Computed values

Q: What does r2SCAN give for rhombohedral SSe5Sn7Te (R3m) (remark: doubtful: the gap is so narrow that the bands may be inverted)?
A: The electron effective mass m* is 0.14 m_0.

Task: estimate the PBEsol+D3(BJ) result for MgTe (R3m) (-0.5% biaxial strain in the (0001) plane).
Answer: V/N 32.0 Å^3/atom
As measured, unstrained MgTe (P63mc) has a volume of 33.00 Å³/atom (diffraction).